Computed values

Within r2SCAN+SOC, the neutral Ca_Au defect in CaMg2Au2 (P4/mmm) (30 atoms per supercell, pure elements as reference) (remark: doubtful: it includes the strain energy of another functional's geometry) is found to have a defect formation energy of 1.95 eV. Within optB88-vdW, Sc4PSe2S (P2/m) is found to have a density of states N(E) averaged over approximately EF ± 0.4 eV of 0.478 states/eV per atom. Within vdW-DF2, W2C3 (Imm2) is found to have a density of states N(E) averaged over approximately EF ± 0.4 eV of 0.370 states/eV per atom. Within HSE06 hybrid DFT, Hg3STe2 (C2) is found to have a lattice parameter a of 7.830 Å, a b of 4.838 Å, a length of lattice vector c of 10.16 Å and a β (conventional cell) of 94.09 deg. Within r2SCAN meta-GGA, CaPt2Zn (C2/m) is found to have a lattice parameter a of 9.608 Å, a b of 5.547 Å and a length of lattice vector c of 8.690 Å. Within PBEsol+D3(BJ), the (001) surface of RbAu2PSe4 (I222) (13.1 Å film) is found to have a conduction band minimum below the vacuum level of 3.41 eV. Within DFT (PBEsol), MnFe2Si (Fm-3m) is found to have a lattice parameter a of 5.520 Å, a mass density of 7.691 g/cm^3, a mean distance to the closest neighbouring atom of 2.390 Å and an average nearest-neighbor distance around Si (CN = 8) of 2.390 Å. In experiments on MnFe2Si (Fm-3m), a = 5.664 Å (L2_1 full Heusler, 300 K, powder XRD). The (001) facet of CrCu8 (I4/mmm) (7.3 Å slab) was studied in HSE06 hybrid DFT, where its density of states N(E) averaged over approximately EF ± 0.2 eV equals 0.265 states/eV per atom, its spin polarization near the Fermi level equals -3.23 % and its largest single-site spin moment (m_max) equals 4.122 μ_B. The Zr_Hf defect in GeHfO3 (R3m) (sublattice concentration 1/9) was studied in B3LYP, where its theoretical largest eigenvalue gap in the neighborhood of the Fermi level equals 5.242 eV and its theoretical E_LUMO − E_HOMO equals 5.242 eV. A neutral Nb-on-Ta antisite in TaNb2W3C3 (P3m1) (36-atom cell, from the pure elements) was studied in DFT (PBEsol), where its defect formation energy equals 0.11 eV. Within optB86b-vdW, Co3IrGa4 (Pmmm) (remark: doubtful: it includes the strain energy of another functional's geometry) is found to have an E_form of -0.31 eV per atom. Within r2SCAN meta-GGA, the (010) facet of CdHg4S5 (Cm) (4.2 Å slab) is found to have a γ_surf of 0.23 J/m2.